Rb2AgSbS4 (P21/c): calculated and measured properties

Volume
- calculated, r²SCAN+rVV10: 28.37 Å³/atom
- expt.: 28.87 Å³/atom (diffraction)